Calculated properties

trigonal C₃Nb₂Ta (space group P3̄m1) by r²SCAN -> resistivity times mean free path, ρλ (in the basal plane) 8.058 10⁻¹⁶ Ω m², resistivity times mean free path, ρλ (along c) 8.330 10⁻¹⁶ Ω m², Poisson's ratio (Hill average) 0.220, longitudinal speed of sound in a polycrystal 7.854 km/s, transverse speed of sound in a polycrystal 4.704 km/s, elastic Debye temperature 692.5 K
tetragonal Ag₂As₂Ba (space group I4/mmm) by GGA-PBE -> volume 24.3 Å³/atom; vs experimental value: volume 23.02 Å³/atom (295 K, diffraction)
wurtzite germanium carbide, at p = 4.5 GPa by TPSS -> computed band gap 2.39 eV
cubic lanthanum dihydride, -1% (001) biaxial strain by r²SCAN -> lowest optical phonon at the zone centre (negative if imaginary) 818.5 cm⁻¹, resistivity from phonons at 300 K (in the basal plane) 20.67 μΩ cm, resistivity from phonons at 300 K (along c) 22.01 μΩ cm, electron-phonon coupling constant λ 0.257, electrons' mean free path at 300 K 8.275 nm; vs experimental value: unstrained LaH2 (Fm-3m): resistivity 30 μΩ cm (295 K)
TaV (space group Pm-3m) by r²SCAN -> formation energy 0.03 eV/atom
B3 beryllium telluride, -1% [111] uniaxial strain by GW (G₀W₀@PBEsol) -> computed smallest direct gap 4.474 eV; vs experimental value: unstrained BeTe (zinc blende, F-43m): smallest direct gap 4.1 eV (300 K, optical reflection)
tetragonal Ge₅Si (space group I4̄m2) by GGA-PBEsol -> elastic Debye temperature 382.2 K
cubic AgMg₄Ni₃Sb₄ (space group P4̄3m) by GGA-PBEsol -> bulk modulus 85 GPa
Zr2TiC3 (space group P-3m1) by GGA-PBEsol -> density of states within about 0.2 eV of the Fermi level 0.153 states/eV per atom, Drude plasma energy (mean over directions) 3.294 eV, Drude plasma energy (along c) 3.433 eV, resistivity times mean free path, ρλ (mean over directions) 28.95 10⁻¹⁶ Ω m², resistivity times mean free path, ρλ (in the basal plane) 30.87 10⁻¹⁶ Ω m², resistivity times mean free path, ρλ (along c) 25.75 10⁻¹⁶ Ω m²
rock salt boron nitride by revPBE+D3(BJ) -> computed band gap 1.38 eV; vs experimental value: BN (h-BN, P63/mmc): band gap 5.9 eV (approximate)
hexagonal AuRbTe (space group P6₃/mmc) by r²SCAN -> formation energy -0.78 eV/atom
CaMg2C3N6 (space group C2/m) by PET-OMAD-S (machine-learned potential) -> formation energy -0.77 eV/atom